| compound | space group | case | functional | remark | result | measured |
|---|---|---|---|---|---|---|
| In2GaAlP3Bi | Cm | - | MACE-MPA-0 (machine-learned potential) | - | average volume per atom 26.5 Å^3/atom | - |
| HfNbSn | I4mm, tetragonal | - | r2SCAN | - | theoretical energy gap 0.00 eV | - |
| Mg4S2SeTe | I-42m | - | LDA | - | average volume per atom 25.7 Å^3/atom | - |
| Pt$_{5}$Mg | P4/mmm, tetragonal | - | MACE-MPA-0 (machine-learned potential) | - | modulus of rigidity (Hill average) 66.46 GPa; Hill-averaged Young's modulus 180.2 GPa; c$_{11}$ 332.7 GPa; c$_{12}$ 113.7 GPa; c$_{13}$ 178.3 GPa; c$_{33}$ 264.0 GPa | - |
| ordered In$_{0.25}$Al$_{0.75}$P$_{0.5}$As$_{0.5}$ | Amm2, orthorhombic | uniaxial strain ∥ [100]: +3.6% | HSE06 | - | theoretical minimum direct band gap 2.016 eV | - |
| CdAlSbSe | R3m | - | PBEsol | - | directionally averaged hole effective mass (harmonic mean) 0.151 m₀; modulus of rigidity (Hill average) 22.19 GPa; Hill-averaged Young's modulus 58.27 GPa; c$_{11}$ 85.85 GPa; c$_{12}$ 35.83 GPa | - |
| NbAu2 | I4/mmm | - | PBEsol | - | formation energy from the elements -0.17 eV atom⁻¹ | - |
| ordered HfTa$_{0.5}$Nb$_{0.5}$Ge | P$\bar{4}$m2, tetragonal | - | r2SCAN | - | average volume per atom 18.2 Å^3/atom | - |
| ZrTi2N3 | R32 | - | MACE-MPA-0 (machine-learned potential) | - | formation energy from the elements -1.66 eV atom⁻¹ | - |
| Zr6RuIn2 | P-62m | - | SevenNet-l3i5 (machine-learned potential) | - | K$_{0}$ 93 GPa | - |
| HgSnAsSb | I2$_{1}$2$_{1}$2$_{1}$, orthorhombic | - | PET-OMAD-S (machine-learned potential) | - | K$_{0}$ 47 GPa | - |
| Pt$_{3}$Te$_{5}$Se | R3, rhombohedral | - | rVV10 | - | minimum optical phonon frequency ω$_{min}$ at the Γ point (imaginary modes negative) 77.37 cm^-1 | - |
| CaCuAs | P6$_{3}$/mmc, hexagonal | - | PET-OMat-S (machine-learned potential) | - | formation energy from the elements -0.81 eV atom⁻¹ | - |
| CdB$_{2}$SiO$_{6}$ | R$\bar{3}$, rhombohedral | - | PBEsol | without LO-TO splitting | maximum zone-center phonon frequency (no LO-TO splitting) 1246 cm^-1 | - |
| Mg$_{3}$N$_{2}$ (magnesium nitride) | P6$_{3}$/mmc, hexagonal | - | MACE-MPA-0 (machine-learned potential) | - | formation energy from the elements -0.73 eV atom⁻¹ | Mg3N2 (Ia-3): formation enthalpy = -462 kJ/mol (298 K, Kubaschewski thermochemical tables) |
| Ag$_{3}$AsO$_{4}$ (silver(I) arsenate) | P$\bar{4}$3n, cubic | - | TPSS | - | average volume per atom 14.7 Å^3/atom | volume = 14.31 Å³/atom (diffraction) |
| NaAgAl$_{2}$S$_{4}$ | I$\bar{4}$, tetragonal | - | PBEsol | - | Debye temperature from elastic constants 280.1 K | - |
| Cu$_{2}$MgGeTe$_{4}$ | I$\bar{4}$2m, tetragonal | - | PET-OMat-S+D3(BJ) (machine-learned potential) | without LO-TO splitting | maximum zone-center phonon frequency (no LO-TO splitting) 271 cm^-1 | - |
| Ta$_{2}$Si (ditantalum silicide) | P$\bar{3}$m1, trigonal | (10$\bar{1}$0) in-plane biaxial strain of -3% | mBEEF | - | average volume per atom 16.7 Å^3/atom | - |
| Sr$_{2}$AgAl | Fm$\bar{3}$m, cubic | - | MACE-MPA-0 (machine-learned potential) | - | K$_{0}$ 26 GPa | - |
| KO8 | I4mm | - | mBEEF | - | formation energy from the elements -0.24 eV atom⁻¹ | - |
| Al$_{3}$PAs$_{2}$ | P6$_{3}$mc, hexagonal | uniaxial strain ∥ [1$\bar{1}$00]: -1% | r2SCAN | without LO-TO splitting | maximum zone-center phonon frequency (no LO-TO splitting) 460 cm^-1 | - |
| YSc$_{2}$AlN$_{4}$ | R3m, rhombohedral | - | PBEsol | - | formation energy from the elements -1.75 eV atom⁻¹ | - |
| Ge$_{3}$Si$_{2}$C | I$\bar{4}$m2, tetragonal | (001) in-plane biaxial strain of -1% | LDA | - | DOS within ~0.2 eV of E$_{F}$ 0.041 states/eV per atom | - |
| BaCd$_{3}$Te$_{4}$ | Cmmm, orthorhombic | - | HSE06 | - | theoretical energy gap 0.00 eV | - |
| CsK$_{2}$Ag$_{2}$H$_{5}$ | C2/m, monoclinic | - | PBEsol | - | minimum optical phonon frequency ω$_{min}$ at the Γ point (imaginary modes negative) -1035 cm^-1 | - |
| MgYPd$_{2}$ | P4/mmm, tetragonal | - | r2SCAN+rVV10 | - | formation energy from the elements -0.78 eV atom⁻¹ | - |
| Zr$_{4}$CN$_{3}$ | P2/m, monoclinic | - | WC | - | average volume per atom 12.2 Å^3/atom | - |
| TaNbRu4Pt2 | I4/mmm | - | mBEEF | - | DOS within ~0.2 eV of E$_{F}$ 0.677 states/eV per atom | - |
| ordered Hf$_{0.5}$Zr$_{0.5}$AuAl | Amm2, orthorhombic | - | HSE06 | - | average volume per atom 18.4 Å^3/atom | - |
| PtAu$_{2}$Zn | P4/mmm, tetragonal | - | rMS-RPBEl | - | theoretical energy gap 0.00 eV | - |
| Ti$_{2}$IrAg | P4/mmm, tetragonal | in the Sc$_{2}$IrAg lattice | PBEsol | without LO-TO splitting | maximum zone-center phonon frequency (no LO-TO splitting) 234 cm^-1 | - |